Calculated properties

HfAl2BaO6 [R32, #155]
functional: HSE06@PBE
calculated electronic band gap: 4.94 eV

NiCoFe2 [P4/mmm, #123], -2.25% (001) biaxial strain, out-of-plane dimension fixed
functional: PBE
calculated electronic band gap: 0.00 eV

PbRuBa2O6 [P4/mmm, #123]
functional: PBE
magnetization M: 0.28 μB/atom

Na3In [Fm-3m], on the lattice of Na3Hg
functional: PBEsol
density of states within about 0.2 eV of the Fermi energy: 0.555 states/eV per atom
⟨vF⟩: 6.475 10⁵ m/s

SnBi2PbO6 [R32, #155]
functional: r2SCAN
reciprocal of the direction-averaged inverse hole effective mass: 0.372 m0

Al10FeTa [P312, #149]
functional: PBE
remark: doubtful: it includes the strain energy of another functional's geometry
enthalpy of formation: -0.15 eV/atom

hafnium disulfide [I41/amd, #141]
functional: PBE
remark: without LO-TO splitting
maximum zone-center phonon frequency (no LO-TO splitting): 330 cm⁻¹
experiment: HfS2 (1T, P-3m1): highest zone-centre phonon 340.2 cm⁻¹ (300 K, Raman scattering)

SnHf3O8 [P-4m2, #115]
functional: revPBE
cell volume per atom: 11.8 A^3/atom

AlInZn3O6 [R3m, #160], -3% biaxial strain parallel to (0001)
functional: LDA
calculated min. direct gap: 1.195 eV

Ta2W2Ti [Cm, #8], -3.6% [001] uniaxial strain, lateral dimensions fixed
functional: PBE
density of states within about 0.2 eV of the Fermi energy: 1.071 states/eV per atom
strain energy per atom: 24.08 meV atom⁻¹
axial stress under uniaxial loading (tensile positive): -12.95 GPa

cobalt monogermanide [R-3m, #166], -0.5% biaxial strain parallel to (11-20)
functional: PET-OMat-S (machine-learned potential)
cell volume per atom: 12.8 A^3/atom

ReW2O9 [Cmmm, #65], +1.5% [100] uniaxial strain, lateral dimensions fixed
functional: LDA
remark: doubtful
density of states within about 0.4 eV of the Fermi energy: 0.142 states/eV per atom

Pt2GeSi [Pmn21, #31], 5 GPa
functional: PBEsol
cell volume per atom: 15.2 A^3/atom

Ga2Tl2SeTe3 [Fmm2, #42], 4.5 GPa
functional: PBE
cell volume per atom: 27.0 A^3/atom

SnZr3 [Fm-3m, #225], ε_[111] = +4.5%, uniaxial
functional: SevenNet-0 (machine-learned potential)
strain energy per atom: 8.327 meV atom⁻¹
axial stress under uniaxial loading (tensile positive): 2.543 GPa

GeSi3C4 [P3m1, #156], -1% biaxial strain parallel to (0001)
functional: PET-OMat-S (machine-learned potential)
cell volume per atom: 10.7 A^3/atom

GST [Cm, #8]
functional: PBEsol
a: 13.34 Å
b-axis lattice constant: 6.007 Å
unit-cell parameter c: 9.428 Å
crystal density: 6.346 g/cm3
average distance from each atom to its closest neighbor: 2.846 Å
conventional-cell β: 134.7 degrees
experiment: Ge2Sb2Te5 (trigonal, P-3m1): density 6.35 g/cm³ (single crystal, X-ray density)

BiZrBaNaO6 [F-43m, #216]
functional: WC
calculated min. direct gap: 1.472 eV

silicon carbide [P63/mmc, #194]
functional: HSE06@PBE
calculated electronic band gap: 1.59 eV
experiment: SiC (8H, P63mc): band gap 2.86 eV (indirect, exciton gap)

Sn3Si3C4Ge2 [P3m1, #156], ε_[1-100] = +1%, uniaxial
functional: rev-vdW-DF2
calculated electronic band gap: 0.00 eV

rock-salt zirconium nitride
functional: PBEsol
B0: 270 GPa
experiment: bulk modulus 248 GPa

copper metasilicate [Pmn21, #31]
functional: PBE+D3(BJ)
density of states within about 0.2 eV of the Fermi energy: 0.369 states/eV per atom

GeSiN2O [Cm, #8], -1% biaxial strain parallel to (001)
functional: LDA
average electron effective mass: 0.46 m0

Ga2SiO5 [Pnma], -1% biaxial strain in the (010) plane
functional: PBE
strain energy per atom: 2.040 meV atom⁻¹
direction-averaged in-plane stress σip (positive for tension): -2.235 GPa